{"formula": "LaHf3As4", "sg": "P-6m2", "xc": "r2SCAN+rVV10", "formation energy from the elements [eV atom⁻¹]": -1.31}
{"formula": "rhombohedral TiWN3", "sg": "R3m, No. 160", "xc": "r2SCAN", "volume [Å³ per atom]": 9.9}
{"formula": "orthorhombic Y4Co19Ir", "sg": "Amm2, No. 38", "xc": "r2SCAN", "net spin moment [μB/atom]": 1.31}
{"formula": "B2 NiAl", "xc": "r2SCAN", "formation energy from the elements [eV atom⁻¹]": -0.68, "measured": "formation enthalpy = -133 kJ/mol (give or take 0.018, at room temperature, by solution calorimetry)"}
{"formula": "V4PoTe3", "sg": "Pmm2", "xc": "r2SCAN+rVV10", "net spin moment [μB/atom]": 0.00}
{"formula": "triclinic K2ReCl2F4", "sg": "P-1, No. 2", "xc": "r2SCAN", "net spin moment [μB/atom]": 0.00}
{"formula": "Sc2ZrO5", "sg": "P63/mmc", "xc": "r2SCAN", "ρ [g/cm^3]": 4.82, "energy relative to competing phases [meV per atom]": 191, "cohesive energy [eV atom⁻¹]": 7.12}
{"formula": "triclinic KLaTaMoO6", "sg": "P1, No. 1", "xc": "r2SCAN", "calculated energy band gap [eV]": 0.69}
{"formula": "orthorhombic CO2", "sg": "P212121, No. 19", "xc": "HSE06", "calculated energy band gap [eV]": 6.53}
{"formula": "monoclinic Ni2W2SiO10", "sg": "Cc, No. 9", "xc": "r2SCAN+U", "volume [Å³ per atom]": 10.9}
{"formula": "tetragonal BaVSe4", "sg": "P4/nbm, No. 125", "xc": "r2SCAN", "remark": "the magnetic order is undecided", "largest site-resolved magnetic moment [Bohr magnetons]": 0.08, "magnetization [T]": 0.03, "absolute DOS spin polarization at E_F [%]": 10}
{"formula": "triclinic Mg3WP4", "sg": "P-1, No. 2", "xc": "r2SCAN+rVV10", "ρ [g/cm^3]": 4.27, "energy relative to competing phases [meV per atom]": 97, "cohesive energy [eV atom⁻¹]": 4.07}
{"formula": "Fe3Ni17Ge4", "sg": "P-62m", "xc": "r2SCAN", "formation energy from the elements [eV atom⁻¹]": -0.12}
{"formula": "tetragonal Ba2MoTcO6", "sg": "I4/mmm, No. 139", "case": "double counting: following, bands: r2scan, kelvin: 600", "xc": "r2SCAN+DMFT at 600 K", "magnetic-ion contribution to the states at the poorer edge of the DMFT gap (0 if there is no gap or a wide band sets it) [%]": 0.00}
{"formula": "rhombohedral NiGe4", "sg": "R-3m, No. 166", "xc": "r2SCAN", "ρ [g/cm^3]": 6.09, "energy relative to competing phases [meV per atom]": 93, "cohesive energy [eV atom⁻¹]": 4.05, "DOS at the Fermi level [per eV per atom]": 0.27}
{"formula": "monoclinic GaTa3N6", "sg": "C2, No. 5", "xc": "r2SCAN", "volume [Å³ per atom]": 12.5}
{"formula": "orthorhombic LaThMo2O7", "sg": "Imma, No. 74", "xc": "r2SCAN+U", "bulk modulus B_0 [GPa]": 190}
{"formula": "trigonal NbV6W2", "sg": "P-3m1, No. 164", "xc": "r2SCAN", "formation energy from the elements [eV atom⁻¹]": -0.01}
{"formula": "orthorhombic AgNiFeSnO5", "sg": "Pmn21, No. 31", "xc": "r2SCAN+U", "modulus of elasticity in shear [GPa]": 41, "modulus of elasticity in tension [GPa]": 113}
{"formula": "tetragonal TiW4SiB2", "sg": "I4/mcm, No. 140", "case": "(213) surface", "xc": "r2SCAN", "surface formation energy [J/m²]": 3.14}
{"formula": "tetragonal MoCrRu4ZnAl", "sg": "P4/mmm, No. 123", "xc": "PBEsol", "volume [Å³ per atom]": 13.4}
{"formula": "cubic LaAlO3", "case": "(211) surface", "xc": "r2SCAN", "surface formation energy [J/m²]": 1.63}
{"formula": "triclinic FeV2O5", "sg": "P-1, No. 2", "xc": "r2SCAN+U", "calculated energy band gap [eV]": 0.88}
{"formula": "monoclinic NiTi2NbN5", "sg": "C2/m, No. 12", "xc": "r2SCAN", "volume [Å³ per atom]": 9.7}
{"formula": "monoclinic ordered Ge0.625Si0.375O2", "sg": "C2, No. 5", "case": "(11-2) surface", "xc": "r2SCAN", "surface formation energy [J/m²]": 1.30}
{"formula": "cubic Ag2MnV3S8", "sg": "P213, No. 198", "xc": "r2SCAN+rVV10", "largest site-resolved magnetic moment [Bohr magnetons]": 3.35, "magnetization [T]": 0.36, "absolute DOS spin polarization at E_F [%]": 99, "E(lowest non-FM order) − E(FM) [meV per magnetic atom]": 32}
{"formula": "ZrNb3Mn6Si2", "sg": "P3m1", "case": "double counting: fixed, bands: r2scan, kelvin: 600", "xc": "r2SCAN+DMFT at 600 K with a fixed double counting, paramagnetic", "paramagnetic DMFT band gap [eV]": 0.0, "DMFT long-time local moment along one axis in the paramagnetic state, maximum over sites [Bohr magnetons]": 1.02, "highest DMFT-calculated instantaneous local moment along the quantization axis [Bohr magnetons]": 2.22}
{"formula": "monoclinic Ba2Sb", "sg": "P21/c, No. 14", "xc": "r2SCAN+rVV10", "volume [Å³ per atom]": 48.2}
{"formula": "TiRu3O6", "sg": "P-1", "xc": "r2SCAN+U", "ρ [g/cm^3]": 6.83, "energy relative to competing phases [meV per atom]": 84, "DOS at the Fermi level [per eV per atom]": 0.32}
{"formula": "monoclinic Na3LaBi2Se6", "sg": "C2/m, No. 12", "xc": "r2SCAN+rVV10", "formation energy from the elements [eV atom⁻¹]": -1.24}
{"formula": "Co2GaF7", "sg": "P21/c", "xc": "r2SCAN+U", "formation energy from the elements [eV atom⁻¹]": -2.56}
{"formula": "orthorhombic CaFeIn", "sg": "Pnma, No. 62", "xc": "r2SCAN", "formation energy from the elements [eV atom⁻¹]": -0.03}